DFT results

compound; space group; method; result; measured
Ge3Si2C; I-4m2; DFT-PBE; heat of formation 0.42 eV per atom; -
S; P3_121; PBE+SOC; mean atomic volume 34.8 Å^3/atom; S (Fddd): volume 25.52 Å³/atom (diffraction)